Calculations on MoNbO5 (space group Amm2) with PBEsol yield a N(E) within ~0.2 eV of EF of 0.289 states/eV per atom and a highest spin magnetic moment among all atomic sites of 0.458 μ_B.
With PET-OMat-S (machine-learned potential), we obtain for MoRu9 (space group P-6m2) (ε_biax = -1.5% in the (0001) plane) a total energy per atom referenced to zero strain of 12.23 meV per atom and an average in-plane stress (tensile positive) of -9.660 GPa.
Calculations on nevskite (bismuth monoselenide) with PET-OMat-S+D3(BJ) (machine-learned potential) yield a formation energy from the elements of -0.32 eV/atom. Experiment gives it a formation enthalpy of -44 kJ/mol (298.15 K, solution calorimetry).
With r2SCAN, we obtain for AsNSc2 (space group P3m1) an electron effective mass m* of 1.03 m0.
With PBEsol, we obtain for Ta (space group Im-3m) (+3% biaxial strain in the (110) plane) a volume of 18.2 Å^3/atom. When unstrained Ta (Im-3m) is measured, the volume is 18.06 Å³/atom (diffraction).
Calculations on ordered Rb0.5Li0.5Au (space group P4/mmm) (pressure: 2 GPa) with BLYP yield a volume of 23.8 Å^3/atom.
Calculations on Al5NiTa2Ti2 (space group P4mm) with PET-OMat-S (machine-learned potential) yield a stiffness matrix element C44 of 112.3 GPa, an isotropic Poisson ratio (VRH) of 0.273, an isotropic aggregate VP of 5.745 km/s, a transverse sound velocity vt of the polycrystalline aggregate of 3.211 km/s and a Debye temperature derived from elastic moduli of 425.9 K.
With PBE+U, we obtain for Ca3LaCr2O8 (space group Amm2) a unit-cell parameter a of 5.382 angstrom, a b lattice parameter of 5.382 angstrom and a unit-cell edge length c of 12.19 angstrom.